With PET-MAD-S 1.6 (machine-learned potential), we obtain for In7P6As (space group Cm) (remark: without LO-TO splitting) a highest Γ-point phonon frequency of 329 cm⁻¹.
Calculations on Li3La (space group Fm-3m) with vdW-DF-cx (remark: without LO-TO splitting) yield a highest Γ-point phonon frequency of 295 cm⁻¹.
Calculations on Ca3Pt3CdPb (space group R-3m) with DFT-PBE (remark: without LO-TO splitting) yield a highest Γ-point phonon frequency of 270 cm⁻¹.
Calculations on ordered Hg0.5Zn0.5F2 (space group I41/amd) with SevenNet-0 (machine-learned potential) (remark: without LO-TO splitting) yield a highest Γ-point phonon frequency of 398 cm⁻¹.
With DFT (LDA), we obtain for KNaH4N2 (space group Pm) (remark: without LO-TO splitting) a highest Γ-point phonon frequency of 3345 cm⁻¹.
Calculations on tetragonal WSi2 (space group I4/mmm) (-1.5% uniaxial strain along [100]) with PET-OMAD-S (machine-learned potential) (remark: without LO-TO splitting) yield a highest Γ-point phonon frequency of 424 cm⁻¹. As measured, WSi2 (I4/mmm) has a highest zone-centre phonon of 450 cm⁻¹ (film, Raman scattering).
With PW91, we obtain for SrTl (space group Pm-3m) (remark: without LO-TO splitting) a highest Γ-point phonon frequency of 86 cm⁻¹.
With MACE-MPA-0 (machine-learned potential), we obtain for AlTaO4 (space group Cmmm) (remark: without LO-TO splitting) a highest Γ-point phonon frequency of 800 cm⁻¹.